First-principles data

Calculations on cesium rubidium magnesium chloride (CsRbMg2Cl6) [P-6m2, No. 187] with PBE+D3 yield a computed minimum direct energy gap of 4.994 eV.

Calculations on Sc5AlN6 [R3] (on the lattice of Ga5AlN6) with PBEsol yield a computed minimum direct energy gap of 3.242 eV.

Calculations on vanadium molybdenum oxide (V2Mo2O11) [R-3m, No. 166] with r2SCAN+D3(BJ)-ATM yield a computed minimum direct energy gap of 0.925 eV.

With HSE06@PBE, we obtain for indium aluminum nitride (InAl2N3) [P3m1, No. 156] a computed minimum direct energy gap of 2.306 eV.

Calculations on Al2GaP2As [P3m1, No. 156] (+3% biaxial strain parallel to (10-10)) with GW (G0W0 from PBE) yield a computed minimum direct energy gap of 1.541 eV.

With HSEsol, we obtain for ruthenium nickel silicide (RuNiSi2) [Pmn2_1, No. 31] a computed minimum direct energy gap of 0.444 eV.

With B3LYP, we obtain for LaN3O6 [R3m, No. 160] (-2.4% biaxial strain parallel to (0001)) a computed minimum direct energy gap of 4.593 eV.

With HSE06, we obtain for calcium telluride (CaTe) [P6_3/mmc, No. 194] a computed minimum direct energy gap of 2.779 eV.

Calculations on MoSeTe [P3m1, No. 156] with PBE+D3(BJ) yield a computed minimum direct energy gap of 0.727 eV.

Calculations on GaAl3O6 [R3] with PBE0@PBE yield a computed minimum direct energy gap of 7.424 eV. Experimentally, GaAl3O6 (alloy, R-3c) has a band gap of 7.88 eV (film, XPS energy-loss onset).

Calculations on Al3As2Sb [I-4m2, No. 119] with revTPSS yield a computed minimum direct energy gap of 1.325 eV.

Calculations on sodium bismuth selenide (Na3BiSe4) [I-43m, No. 217] with HSE06+D3(BJ) yield a computed minimum direct energy gap of 0.679 eV.

With GW (G0W0 from LDA), we obtain for 3C-SiC a computed minimum direct energy gap of 5.688 eV. In the lab, it shows a smallest direct gap of 6.0 eV (cubic, 300 K).

Calculations on Li2SbNbO6 [R-3, No. 148] (under uniaxial strain of -1% in the [11-20] direction) with HSE06@PBE yield a computed minimum direct energy gap of 5.246 eV.

Calculations on rubidium potassium calcium fluoride (RbKCa2F6) [Fm-3m, No. 225] with r2SCAN yield a computed minimum direct energy gap of 7.230 eV.

Calculations on lead hafnium titanium oxide (Pb2HfTiO6) [P4mm, No. 99] with HSE06 yield a computed minimum direct energy gap of 3.222 eV.